Computed values

Experimentally, unstrained KTaO3 (Pm-3m) has a highest zone-centre phonon of 543 cm⁻¹ (powder, 300 K, infrared reflectivity). r2SCAN gives KTaO3 (Pm-3m) (+2% uniaxial strain along [111]) (remark: without LO-TO splitting) a highest phonon wavenumber at q = 0 (without LO–TO splitting) of 535 cm⁻¹. MACE-MPA-0 (machine-learned potential) predicts that IrNiSi (P42/mmc) (remark: without LO-TO splitting) has a highest phonon wavenumber at q = 0 (without LO–TO splitting) of 358 cm⁻¹. Experiment gives unstrained AsB (zinc blende, F-43m) a highest zone-centre phonon of 698 cm⁻¹ (single crystal, 294 K, Raman spectroscopy). PBEsol predicts that zinc-blende AsB (+1.8% [110]/[001] shear strain) (remark: without LO-TO splitting) has a highest phonon wavenumber at q = 0 (without LO–TO splitting) of 700 cm⁻¹. SevenNet-l3i5 (machine-learned potential) gives Ir3V (Pm-3m) (uniaxial [001] strain of +1.5%) (remark: without LO-TO splitting) a highest phonon wavenumber at q = 0 (without LO–TO splitting) of 170 cm⁻¹. PET-OMat-S (machine-learned potential) predicts that C4MoSnW2 (P3m1) (remark: without LO-TO splitting) has a highest phonon wavenumber at q = 0 (without LO–TO splitting) of 666 cm⁻¹. Experiment gives GeO2 (rutile, P42/mnm) a highest zone-centre phonon of 870 cm⁻¹ (single crystal, B2g, Raman). r2SCAN predicts that GeO2 (Ibam) (remark: without LO-TO splitting) has a highest phonon wavenumber at q = 0 (without LO–TO splitting) of 1052 cm⁻¹. optPBE-vdW predicts that CdHg5S2Se4 (P1) (+1% biaxial strain in the (001) plane) (remark: without LO-TO splitting) has a highest phonon wavenumber at q = 0 (without LO–TO splitting) of 241 cm⁻¹. HSE06 gives ordered NbHfGe0.5Si0.5 (P4mm) (in the unit cell of Nb2Ti2GeSi) (remark: without LO-TO splitting) a highest phonon wavenumber at q = 0 (without LO–TO splitting) of 437 cm⁻¹.